LiAuSn (P63/mmc): theory against experiment

### Lattice constant c
| source | value | notes |
|---|---|---|
| DFT-PBE | 6.144 Å | calculated |
| DFT-r2SCAN | 6.093 Å | calculated |
| experiment | 6.037 Å | diffraction |

### Lattice constant a
| source | value | notes |
|---|---|---|
| DFT-r2SCAN | 4.686 Å | calculated |
| DFT-PBE | 4.743 Å | calculated |
| experiment | 4.671 Å | diffraction |

### Volume
| source | value | notes |
|---|---|---|
| MACE-MPA-0 (machine-learned potential) | 19.63 Å³/atom | calculated |
| WC | 19.27 Å³/atom | calculated |
| DFT (LDA) | 18.38 Å³/atom | calculated |
| OFR2 | 19 Å³/atom | calculated |
| PET-OMAD-S (machine-learned potential) | 18.82 Å³/atom | calculated |
| DFT-PBEsol | 18.92 Å³/atom | calculated |
| DFT-PBE | 19.95 Å³/atom | calculated |
| SevenNet-l3i5 (machine-learned potential) | 20.05 Å³/atom | calculated |
| DFT-r2SCAN | 19.35 Å³/atom | calculated |
| r2SCAN+rVV10 | 19.07 Å³/atom | calculated |
| experiment | 19.01 Å³/atom | diffraction |